TiRuIrIn (F-43m) / r²SCAN / bulk modulus B: 224 GPa
V12Co3Ni (Pmmm) / r²SCAN / bulk modulus B: 225 GPa
double perovskite Ba₂ScTaO₆ (Fm3̄m, No. 225) / r²SCAN / bulk modulus B: 163 GPa
tetragonal Mo1 Rh1 V14 (P4/mmm, No. 123) / r²SCAN / bulk modulus B: 195 GPa
orthorhombic Au1 Sr2 Te1 (Cmcm, No. 63) / r2SCAN+rVV10 / bulk modulus B: 36 GPa
Y2Pt4ZnSi3 (P-4m2) / r²SCAN / bulk modulus B: 160 GPa
Fe3N (C2221) / r²SCAN / bulk modulus B: 170 GPa [observed: Fe3N (P6322): bulk modulus = 154 GPa (powder, synchrotron X-ray diffraction in a diamond anvil cell)]
tetragonal In1 Nb4 Rh5 (P4/mmm, No. 123) / r²SCAN / bulk modulus B: 220 GPa
V3MnIr4 (Cmmm) / r²SCAN / bulk modulus B: 255 GPa
tetragonal Co1 Ni1 Rh2 (I4̄m2, No. 119) / r²SCAN / bulk modulus B: 227 GPa
monoclinic C₁₂H₁₆CdK₂N₁₂O₁₆ (C2/m, No. 12) / r2SCAN+rVV10 / bulk modulus B: 32 GPa
tetragonal Cu2 Mg1 Nd2 (P4/mbm, No. 127) / r²SCAN / bulk modulus B: 59 GPa
tetragonal Al1 Pd6 Ti1 (P4/mmm, No. 123) / r²SCAN / bulk modulus B: 189 GPa
tetragonal Al4 Au3 Ir1 Y2 (P4̄m2, No. 115) / r²SCAN / bulk modulus B: 118 GPa
cubic Ba4 Bi3 Na1 O12 (Im3̄m, No. 229) / r²SCAN / bulk modulus B: 103 GPa
orthorhombic Cr2 Ga6 Zr3 (Pmmn, No. 59) / r²SCAN / bulk modulus B: 107 GPa